- cadmoselite (cadmium selenide), (10-10) face, 3.7 Å film: DFT (PBE) ionization potential 5.53 eV [experiment: CdSe (P63mc): ionisation energy 6.6 eV (photoemission threshold)]
- GdAgS2 [R3m], (11-20) face, 6.6 Å film: DFT (PBE) electron affinity 3.82 eV
- dihafnium silicide [I4/mcm], (101) face, 8.0 Å film: DFT-LDA mean distance to the nearest neighbour 2.671 Å, distance between the film's outermost nuclei 6.476 Å, shortest distance between two atoms 2.580 Å
- SnSiO4 [C2221]: SevenNet-l3i5 (machine-learned potential) bulk modulus 8 GPa
- CsCdBr3 [P63/mmc], (10-10) surface, 20.5 Å film: TPSS (remark: doubtful: it includes the strain energy of another functional's geometry) surface energy 0.05 J/m2
- orthorhombic tridymite (silica) [C222_1], (110) face, 4.3 Å film: PBEsol+D3(BJ) (remark: doubtful: it includes the strain energy of another functional's geometry) surface energy 0.67 J/m2 [experiment: SiO2 (phase not stated): mean surface energy 0.287 J/m²]
- Sc3In [Pm-3m]: DFT (PBEsol) lattice constant a 4.455 Å, density 4.690 g/cm³, mean distance to the nearest neighbour 3.150 Å, shortest distance between two atoms 3.150 Å [experiment: a = 4.46 Å; Sc3In (hexagonal, P63/mmc): density 4.38 g/cm³]
- rock-salt AgCl [Fm-3m]: AM05 calculated band gap 0.82 eV [experiment: band gap 3.25 eV (rock salt, indirect)]
- TiSeS [P-3m1]: DFT (PBEsol) density of states within about 0.4 eV of the Fermi level 0.291 states/eV per atom
- ZrTaN2 [P-3m1]: optB88-vdW (remark: doubtful: it includes the strain energy of another functional's geometry) formation energy -1.36 eV/atom
- sodium yttrium sulfide [R-3m], (11-20) face, 8.0 Å film: optB88-vdW electron affinity 2.82 eV
- ordered NbAs1.5P0.5 [C2/m]: MACE-MPA-0 (machine-learned potential) formation energy -0.57 eV/atom
- zincblende copper(I) chloride [F-43m], (110) face, 17.3 Å film: PET-MAD-S 1.6 (machine-learned potential) (remark: doubtful: the cells may differ in a second way, such as a distortion that only some of them made, so their differences needn't come from the stated change) surface energy -0.13 J/m2
- Mo2CSi [Pmn2_1], (100) face, 4.5 Å film: r2SCAN meta-GGA density of states within about 0.2 eV of the Fermi level 0.557 states/eV per atom
- orthorhombic magnesium silicon nitride [Pna2_1]: HSE06@PBE calculated band gap 5.33 eV [experiment: band gap 5.6 eV (X-ray emission and absorption)]
- TiPI [P3m1], sheet, 2 layers: PBE+D3(BJ) cleavage energy 0.65 J/m2
- Mo3TlTe3 [P63/m]: SevenNet-l3i5 (machine-learned potential) volume 27.2 Å³/atom [experiment: volume 25.20 Å³/atom (diffraction)]
- Ga3AlO6 [R3], In substituting for Al, 1 in 4: HSE06@PBE calculated widest gap near the Fermi level 4.624 eV, calculated gap between filled and empty levels 4.624 eV [experiment: Al0.5Ga1.5O3 (alloy, monoclinic beta, C2/m): band gap 5.15 eV (film, XPS energy loss onset)]
- GaAlNP [P3m1], iron substitutional on gallium (FeGa), 1 in 9: DFT (PBEsol) (remark: doubtful: the moment doesn't fit the electron count, so bands are partly filled on this k-mesh) net spin moment of the cell 4.372 μB, largest spin moment on one atom 3.360 μB
- Pt3Ni5Si8 [Pm], neutral Si interstitial, 32-atom cell, from the pure elements: DFT (PBE) formation energy 2.29 eV
- AuCd-type MoIr: DFT (PBE) volume 15.0 Å³/atom [experiment: volume 14.64 Å³/atom (diffraction)]
- CaCdI4 [P2/m], 2D slab, 4 layers: PBE+D3(BJ) electron effective mass 0.46 m_e
- cubic antiperovskite Na3OCl, neutral sodium vacancy (VNa), 35-atom cell, from the pure elements: PBEsol+D3(BJ) (remark: doubtful: it includes the strain energy of another functional's geometry) formation energy 3.01 eV
- dipotassium sodium hexafluoroaluminate [Fm-3m], neutral aluminum vacancy (VAl), 40-atom cell, from the pure elements: DFT-LDA (remark: doubtful: it includes the strain energy of another functional's geometry) formation energy 17.84 eV